First-principles data

| crystal | symmetry | case | measured | theory | result |
|---|---|---|---|---|---|
| Ni2GeSi | Pmn21 | +1% uniaxial strain along [010] | - | GGA-PBEsol | lattice parameter a 3.350 Å; lattice parameter b 5.303 Å; lattice parameter c 5.631 Å; density 7.241 g/cc; avg. NN distance r_NN 2.299 Å; shortest bond length from Ge to its first coordination sphere 2.340 Å |
| paraelectric LiNbO3 | R-3c, no. 167 | - | a = 5.138, c = 13.499 Å (diffraction); LiNbO3 (trigonal, R3c): density = 4.64 g/cm³ (X-ray density) | GGA-PBEsol | lattice parameter a 5.183 Å; lattice parameter c 13.65 Å; density 4.639 g/cc; avg. NN distance r_NN 1.970 Å; minimum Nb–neighbor distance d_min 1.981 Å |
| monoclinic AlInO3 | Cc, no. 9 | uniaxially strained by +1.5% along [010] | - | GGA-PBE | lattice parameter a 9.828 Å; lattice parameter b 6.227 Å; lattice parameter c 5.437 Å; density 4.054 g/cc; avg. NN distance r_NN 1.840 Å; shortest bond length from In to its first coordination sphere 2.093 Å |
| orthorhombic Ga2InSb3 | Imm2, no. 44 | -2% (001) biaxial strain | - | GGA-PBEsol | lattice parameter a 4.328 Å; lattice parameter b 12.99 Å; lattice parameter c 6.371 Å; density 5.746 g/cc; avg. NN distance r_NN 2.655 Å; shortest bond length from Sb to its first coordination sphere 2.628 Å |